Calculated properties

NbW3Mo3 [R3m], neutral Mo vacancy (next to 3 Mo, 3 Nb and 2 W), 28-atom cell, from the pure elements / DFT (PBE) (remark: doubtful: it includes the strain energy of another functional's geometry) / formation energy E_f 3.25 eV
NaLiGa2Te4 [I-4] / DFT (PBEsol) / crystal density 4.454 g/cm^3 / mean nearest-neighbour distance 2.692 Å / lattice constant a 6.755 Å / unit cell dimension c 11.11 Å / average nearest-neighbor distance around Li (CN = 4) 2.836 Å / average nearest-neighbor distance around Na (CN = 4) 3.009 Å
ordered Sc₀.₇₅In₀.₂₅N [P4/mmm] / DFT (PBEsol) / lattice constant a 3.185 Å / unit cell dimension c 9.075 Å
Mn-Co-Cu-Al compound MnCoCuAl [P4mm] / DFT (PBE) (remark: not the ground state) / cell volume per atom 12.5 Å³/atom
C54 TiSi₂ (010) surface [Fddd], 6.2 Å film / PET-MAD-S 1.6 (machine-learned potential) / surface energy 1.99 J/m^2
Ag-Cu-Sn compound AgCuSn [I4/mmm], (100)-oriented surface, 6.2 Å film / DFT (PBEsol) (remark: doubtful: the cells may differ in a second way, such as a distortion that only some of them made, so their differences needn't come from the stated change) / electron work function 4.43 eV
NaLaGa8 [C2/m] / PET-OMAD-S (machine-learned potential) / cell volume per atom 19.8 Å³/atom
wurtzite GaP (112̄0) surface [P6₃mc], 7.7 Å film / HSE06@PBE / CBM depth below vacuum 3.54 eV; vs experiment: GaP (cubic, F-43m): electron affinity = 4 eV
beta-Ge₃N₄ (0001) surface, 7.7 Å film / DFT (r2SCAN) (remark: doubtful: it includes the strain energy of another functional's geometry) / surface energy 2.28 J/m^2
Li-Mg compound LiMg₂ [R32], (101̄0)-oriented surface, 6.3 Å film / DFT (LDA) / electron work function 2.83 eV
orthorhombic CuS [Cmcm] / DFT (PBE) / cell volume per atom 17.2 Å³/atom; vs experiment: volume = 16.71 Å³/atom (8 K, diffraction)
NaN3 [C2/m], (100) surface, 17.7 Å film / DFT (LDA) / calculated lowest direct bandgap 3.964 eV
ZnSiN₂ [P3m1] / GLLB-SC / hole effective mass (harmonic mean over directions) 0.730 m0
tantalum arsenide (TaAs) [I4₁md], (110)-oriented surface, 7.3 Å film / hybrid DFT (HSE06) / electron work function 4.22 eV
K₃SbSe₄ [R3c] / DFT (PBEsol) / cell volume per atom 31.5 Å³/atom; vs experiment: volume = 31.74 Å³/atom (diffraction)
aluminum indium gallium nitride (AlIn₂Ga₃N₆) [C2/m] / DFT (PBE) / formation energy per atom 0.02 eV/atom